Calculated properties

2H-SiC, -1% [0001] uniaxial strain by PBE => static dielectric constant 10.5 [lab value: unstrained SiC (phase not stated, 6-layer polytype): static permittivity 9.7 (given for both 3C and 6H polytypes)]
Pd$_{4}$Ni$_{3}$ (R$\bar{3}$m), non-spin-polarized by r2SCAN (remark: doubtful: it includes the strain energy of another functional's geometry) => energy relative to the ferromagnetic start 252.9 meV per Ni atom
WMo$_{5}$ (P2/m), -1.5% [100] uniaxial strain by PBE => density of states within about 0.2 eV of the Fermi level 0.587 states/eV per atom
LaAgO$_{2}$ (R$\bar{3}$m), at 2.5 GPa by PET-OMAD-S (machine-learned potential) => volume 18.5 Å³/atom
Cd$_{2}$AsCl (P3m1), +1.2% (0001) biaxial strain by PW91 => volume 31.2 Å³/atom
LaAgOS (P4/nmm) by PBE => calculated band gap 1.32 eV
ZnIn2S4, sheet, -3% uniaxial strain along a shortest lattice vector by LDA => mean distance to the nearest neighbour 2.382 Å, height between the outermost atoms 9.349 Å, shortest distance from In to its first shell of neighbours 2.383 Å, longest distance from In to its first shell of neighbours 2.754 Å, transverse strain in the plane 1.438 %
Ba$_{2}$TiSnO$_{6}$ (P4/mmm), -2% (110) biaxial strain by PBE => mean in-plane stress, positive in tension -6.891 GPa
Pb$_{3}$GeO$_{4}$ (Cm) by rev-vdW-DF2 => volume 18.0 Å³/atom
BaAl$_{4}$ (I4/mmm), -3% (100) biaxial strain by PET-MAD-S 1.6 (machine-learned potential) => energy relative to the unstrained cell 16.39 meV/atom, mean in-plane stress, positive in tension -3.936 GPa
CsRbMn$_{2}$F$_{10}$ (Pmc2$_{1}$) by r2SCAN => largest spin moment on one atom 2.800 μB
t-HfO$_{2}$, +2.25% (001) biaxial strain, out-of-plane dimension fixed by LDA => mean distance to the nearest neighbour 2.070 Å, shortest distance from O to its first shell of neighbours 2.070 Å, longest distance from O to its first shell of neighbours 2.600 Å
Hf5NbN6 (P-3m1) by PET-OMAD-S (machine-learned potential) => volume 11.2 Å³/atom
cubic perovskite PbTiO$_{3}$, Pmmm initial structure by PBE => formation energy -2.29 eV/atom [lab value: PbTiO3 (macedonite, P4mm): formation enthalpy -1198.7 kJ/mol (298.15 K)]
In$_{4}$GaAlN$_{6}$ (Cm), +1% [001] uniaxial strain by revPBE => energy relative to the unstrained cell 0.739 meV/atom, uniaxial stress, positive in tension 1.602 GPa
HfSnS$_{2}$Se$_{2}$ (P2/m), -1.5% (100) biaxial strain by PBE+D3(BJ) => lattice constant a 6.040 Å, lattice constant b 3.645 Å, lattice constant c 6.370 Å, density 6.152 g/cm³, mean distance to the nearest neighbour 2.592 Å, shortest distance from Sn to its first shell of neighbours 2.579 Å
PtNi3Si4 (Pm), +3% uniaxial strain along [010], other dimensions held by PBE => density of states within about 0.2 eV of the Fermi level 0.301 states/eV per atom, energy relative to the unstrained cell 8.223 meV/atom, uniaxial stress, positive in tension 6.572 GPa
AgBSe$_{2}$ (Cm), at 5 GPa by PBEsol => volume 18.0 Å³/atom
Cd$_{3}$SiO$_{5}$ (P4/nmm) by MACE-MPA-0+D3(BJ) (machine-learned potential) => volume 13.2 Å³/atom
CaB2SnO6 (R-3), -1% biaxial strain in the (10-10) plane by PBE => energy relative to the unstrained cell 1.736 meV/atom, mean in-plane stress, positive in tension -2.118 GPa
TaWS$_{2}$Se$_{2}$ (P$\bar{6}$m2) by r2SCAN => density of states within about 0.2 eV of the Fermi level 0.419 states/eV per atom
Na$_{2}$NBr (P$\bar{6}$m2) by LDA => density of states within about 0.2 eV of the Fermi level 0.299 states/eV per atom
4H-Ge, at 1.5 GPa by SevenNet-0 (machine-learned potential) => volume 23.1 Å³/atom [lab value: Ge (Fd-3m) at ambient pressure: volume 22.63 Å³/atom (diffraction)]
BaAl$_{2}$PbO$_{6}$ (P4/mmm) by MACE-MPA-0 (machine-learned potential) => volume 11.8 Å³/atom